crystal  space group  case  theory  remark  result  measured
InGa<sub>2</sub>AlSb<sub>4</sub>  No. 12  -  SCAN+rVV10  -  formation energy from the elements 0.06 eV per atom  -
MgNbPd<sub>6</sub>  No. 123  -  DFT (r2SCAN)  -  D(E) averaged from about 0.2 eV below to about 0.2 eV above E<sub>F</sub> 0.392 states/eV per atom  -
TiTe<sub>2</sub>  No. 8  -  SCAN+rVV10  -  calculated VBM–CBM gap 0.00 eV  TiTe2 (P-3m1): band gap = 0 eV (metallic, no gap)
Al<sub>5</sub>P<sub>2</sub>As<sub>2</sub>Sb  No. 119  -  GFN1-xTB (tight binding)  -  mean atomic volume 22.1 A^3/atom  -
Hf<sub>4</sub>CuGeC<sub>2</sub>  No. 187  -  hybrid DFT (HSE06)  -  calculated VBM–CBM gap 0.00 eV  -
Fe<sub>3</sub>Ni<sub>3</sub>SbAs<sub>2</sub>  No. 189  -  hybrid DFT (HSE06)  not the ground state  D(E) averaged from about 0.4 eV below to about 0.4 eV above E<sub>F</sub> 0.212 states/eV per atom; near-E<sub>F</sub> spin polarization 19.90 %; maximum atom-resolved spin moment 3.395 μB  -
Ga<sub>2</sub>SSe<sub>2</sub>  No. 9  -  DFT (PBEsol)  -  static relative permittivity 11.5  -
In2Sc3N5  R3m  -  MACE-MPA-0 (machine-learned potential)  without LO-TO splitting  top zone-centre optical mode 594 1/cm  -
ZrTiZnGa  No. 119  -  DFT (r2SCAN)  -  in-plane ρλ product 11.25 10⁻¹⁶ Ω m²; ρλ along the c-axis 30.17 10⁻¹⁶ Ω m²  -
Rb<sub>2</sub>YBiS<sub>4</sub>  No. 10  under 4 GPa pressure  PET-OMat-S (machine-learned potential)  -  mean atomic volume 26.3 A^3/atom  -
ZnO  No. 216  uniaxial strain ∥ [110]: -1.6%  mBEEF  -  calculated VBM–CBM gap 1.28 eV  unstrained ZnO (zinc blende, F-43m): band gap = 3.27 eV
Ti2MoNi  P4/mmm  -  hybrid DFT (HSE06)  -  formation energy from the elements -0.24 eV per atom  -
ZrSnSSe<sub>3</sub>  No. 156  under 1.5 GPa pressure  rVV10  -  lowest zone-centre optic mode frequency (negative when imaginary) 28.07 1/cm  -
CdPb5S2Se4  P1  on the lattice of CdHg5S2Se4  DFT (r2SCAN)  -  lowest zone-centre optic mode frequency (negative when imaginary) 18.10 1/cm  -
LaScGa<sub>2</sub>  No. 123  uniaxial strain ∥ [001]: +0.5%  r²SCAN+SOC  -  D(E) averaged from about 0.2 eV below to about 0.2 eV above E<sub>F</sub> 0.559 states/eV per atom; Fermi velocity averaged over the Fermi surface 4.104 10⁵ m/s; strain energy per atom 0.132 meV/atom; uniaxial stress (+ tensile, − compressive) 0.442 GPa  -
PbLa2SnO6  R3  -  DFT (r2SCAN)  -  incompressibility 92 GPa  -
NbSi<sub>4</sub>C<sub>5</sub>  No. 44  -  DFT (LDA)  -  D(E) averaged from about 0.2 eV below to about 0.2 eV above E<sub>F</sub> 0.214 states/eV per atom  -
Al<sub>5</sub>P<sub>2</sub>AsSb<sub>2</sub>  No. 160  under biaxial strain of -2% in the (0001) plane  DFT (r2SCAN)  -  strain energy per atom 9.731 meV/atom; half-trace of the in-plane stress tensor (compression negative) -3.291 GPa  -
Ti<sub>2</sub>S  No. 194  -  r²SCAN+SOC  -  formation energy from the elements -1.11 eV per atom  -
SrAuCuSi<sub>2</sub>  No. 119  uniaxial strain ∥ [001]: +1.6%  hybrid DFT (HSE06)  without LO-TO splitting  top zone-centre optical mode 362 1/cm  -
Sr<sub>4</sub>SbTe<sub>2</sub>Cl  No. 139  -  DFT (r2SCAN)  -  unit-cell edge length a 6.601 Å; lattice parameter c 13.37 Å; density 4.348 g/cm3; mean nearest-neighbor separation 3.276 Å; d<sub>min</sub>(Sr–first shell) 3.234 Å; longest Sr–X distance (X = first-shell neighbor) 3.450 Å  -
AgZnAlTe<sub>3</sub>  No. 8  -  DFT (r2SCAN)  doubtful  harmonic mean of the directional hole effective masses 0.647 m₀  -
Nb<sub>2</sub>PtAl<sub>3</sub>  No. 194  fixed Nb<sub>2</sub>NiAl<sub>3</sub> cell  hybrid DFT (HSE06)  -  calculated VBM–CBM gap 0.00 eV  -
Hf<sub>4</sub>PdZn  No. 65  -  DFT (r2SCAN)  -  mean atomic volume 19.4 A^3/atom  -
V<sub>5</sub>Mo<sub>2</sub>  No. 139  -  OFR2  -  D(E) averaged from about 0.2 eV below to about 0.2 eV above E<sub>F</sub> 1.248 states/eV per atom  -
MgYCuP<sub>2</sub>  No. 156  -  PET-MAD-S 1.6 (machine-learned potential)  -  mean atomic volume 19.1 A^3/atom  -
Sr<sub>2</sub>CaAl<sub>3</sub>  No. 123  fixed Sr<sub>2</sub>CaMg<sub>3</sub> cell  HSE12  -  calculated VBM–CBM gap 0.00 eV  -
Yb<sub>2</sub>ScInO  No. 123  -  hybrid DFT (HSE06)  -  formation energy from the elements -1.40 eV per atom  -
Hf2MgCaO6  Imm2  -  r²SCAN+D3(BJ)-ATM  -  relative permittivity ε<sub>r</sub> (electronic contribution, averaged over directions) 4.038; orientationally averaged refractive index in the long-wavelength limit 2.010  -
Ti<sub>6</sub>HfAl  No. 187  -  PET-OMat-S (machine-learned potential)  -  lowest zone-centre optic mode frequency (negative when imaginary) 57.36 1/cm  -
BeZn<sub>2</sub>STe<sub>2</sub>  No. 186  under biaxial strain of +3% in the (11-20) plane  hybrid DFT (HSE06)  -  lowest zone-centre optic mode frequency (negative when imaginary) 31.09 1/cm  -
ordered Ge<sub>0.3</sub>Si<sub>0.7</sub>  No. 160  under biaxial strain of +1.5% in the (0001) plane  hybrid DFT (HSE06)  -  unit-cell edge length a 3.953 Å; lattice parameter c 47.41 Å; density 3.219 g/cm3; mean nearest-neighbor separation 2.377 Å; d<sub>min</sub>(Si–first shell) 2.349 Å; longest Si–X distance (X = first-shell neighbor) 2.416 Å  -